Computed values

InAl5As3P3 (space group P1), +3.6% uniaxial strain parallel to [100] by SevenNet-0+D3(BJ) (machine-learned potential) → cell volume per atom 22.5 Å³/atom
clausthalite (PbSe), at 1 GPa by GW (G0W0 from PBE) → computed smallest valence-to-conduction band gap at the same k-point 0.535 eV [experiment: PbSe (rocksalt, Fm-3m) at ambient pressure: smallest direct gap 0.29 eV (300 K, direct)]
Na2AuP (space group Cmcm), -0.5% uniaxial strain along [001] by HSE06@PBE → computed smallest valence-to-conduction band gap at the same k-point 0.814 eV
PbCdZn2 (space group F-43m) by r2SCAN meta-GGA → average band velocity magnitude at EF 10.17 10⁵ m/s
alpha-Al by RPBE → near-Fermi-level density of states (DOS, window half-width ≈ 0.2 eV) 0.384 states/eV per atom, average band velocity magnitude at EF 14.94 10⁵ m/s, VRH shear modulus G 36.59 GPa, E_VRH 95.95 GPa, single-crystal elastic constant C11 127.6 GPa, single-crystal elastic constant C12 63.27 GPa [experiment: shear modulus 26.2 GPa (fcc, 99.996 mass% purity), Young's modulus 69 GPa (293 K), C11 107.3 GPa (fcc, single crystal, 298 K), C12 61.3 GPa (fcc)]
VTiNbO6 (space group Cm), +1.5% biaxial strain in the (001) plane by DFT (PBE) → cell volume per atom 11.9 Å³/atom
NbNaF3 (space group Pm-3m), at 12 GPa by DFT (PBE) → computed bandgap 0.00 eV
MgZn3O4 (space group P3m1), +1% biaxial strain in the (0001) plane by DFT (PBE) → cell volume per atom 12.5 Å³/atom
H12CuPbN2O6 (space group P-1) by r2SCAN meta-GGA → computed bandgap 1.51 eV
Ni2AgSn (space group Fm-3m), +1.5% uniaxial strain along [111] by DFT-LDA → cell volume per atom 13.8 Å³/atom
Sc2Zr2Al3 (space group P6/mmm), on the lattice of Sc2Ta2Al3 by DFT (PBEsol) → near-Fermi-level density of states (DOS, window half-width ≈ 0.2 eV) 0.755 states/eV per atom
MoVN2 (space group P3m1), P3m1-type order, 19% pairs of dissimilar atoms by DFT (PBE) → cell volume per atom 9.4 Å³/atom
Sc4HfZrO10 (space group Amm2) by MACE-MPA-0+D3(BJ) (machine-learned potential) → lowest optical phonon frequency at Γ (imaginary shown as negative) 102.6 cm^-1
SrAgAs (space group P63/mmc), +2.4% uniaxial strain along [1-100] by PBE+D3(BJ) → cell volume per atom 24.4 Å³/atom [experiment: unstrained SrAgAs (P63/mmc): volume 24.55 Å³/atom (diffraction)]
double perovskite TaLa2LiO6, +2% biaxial strain parallel to (001) by DFT (PBEsol) → energy relative to the unstrained structure 4.505 meV atom⁻¹, mean in-plane normal stress in the tension-positive convention 2.966 GPa
TiSi3O8 (space group P3m1) by r2SCAN meta-GGA → computed bandgap 4.75 eV
rhombohedral TiBaO3, +1% biaxial strain parallel to (0001) by GW (G0W0 from LDA) → computed smallest valence-to-conduction band gap at the same k-point 4.894 eV [experiment: unstrained TiBaO3 (tetragonal, P4mm): smallest direct gap 3.05 eV (single crystal, 298 K, from k^2 extrapolation, optical absorption edge)]
Sn2RbPCl6 (space group P4/mmm), -1.2% biaxial strain parallel to (100) by PBE+D3(BJ) → computed bandgap 0.00 eV
tetragonal Cu2BaS2, -2% uniaxial strain parallel to [100] by PBE+D3 → cell volume per atom 18.9 Å³/atom [experiment: unstrained Cu2BaS2 (Pnma): volume 19.51 Å³/atom (diffraction)]
Zn2GeTe3 (space group P3m1) by DFT-LDA → formation enthalpy -0.15 eV atom⁻¹
Sn2Cu3Au3 (space group P-6m2), +2% biaxial strain parallel to (0001) by PET-OMat-S (machine-learned potential) → energy relative to the unstrained structure 2.339 meV atom⁻¹, mean in-plane normal stress in the tension-positive convention 0.992 GPa
PbCu4MnGd (space group Pnma) by PBE+U → unit-cell edge length a 8.607 Å, b lattice parameter 5.043 Å, c 10.93 Å
Ge2STe (space group Cm), -2.25% equibiaxial strain in (100), other strain components zero by DFT-LDA → mean nearest-neighbour distance 2.565 Å, smallest first-neighbour distance of germanium 2.484 Å, d_max from Ge to its first coordination shell 3.015 Å
GaInSc2S6 (space group R3) by DFT (PBEsol) → cell volume per atom 20.3 Å³/atom
PbSi5C5Sn (space group Cm), in the GeSi5C5Sn lattice by DFT (PBEsol) → near-Fermi-level density of states (DOS, window half-width ≈ 0.4 eV) 0.185 states/eV per atom
GaLiSiO4 (space group C2/m) by DFT-LDA (remark: doubtful) → hole conductivity effective mass (directional harmonic mean) 1.696 mₑ
BiNaS2 (space group R-3m), +1.6% equibiaxial strain in (0001), other strain components zero by r²SCAN+D3(BJ) → average electron effective mass 0.27 mₑ
InGaP2 (space group P3m1), -1.2% biaxial strain in the (0001) plane by DFT (PBEsol) → unit-cell edge length a 3.938 Å, c 6.632 Å, ρ_calc 4.596 g cm⁻³, mean nearest-neighbour distance 2.394 Å, smallest first-neighbour distance of phosphorus 2.352 Å, d_max from P to its first coordination shell 2.540 Å
B1 LiF by DFT (PBE) → cell volume per atom 8.4 Å³/atom [experiment: volume 8.17 Å³/atom (diffraction)]
Sb2CO5 (space group Imm2), at 4.5 GPa by DFT-LDA (remark: doubtful) → hole conductivity effective mass (directional harmonic mean) 1.152 mₑ
SiGe15 (space group P3m1), -1% biaxial strain in the (0001) plane by SevenNet-l3i5 (machine-learned potential) → energy relative to the unstrained structure 1.703 meV atom⁻¹, mean in-plane normal stress in the tension-positive convention -1.179 GPa
NbTiN2 (space group I41/amd) by DFT (PBE) (remark: doubtful: it includes the strain energy of another functional's geometry) → total-energy difference E − E_C2/m 2.48 meV atom⁻¹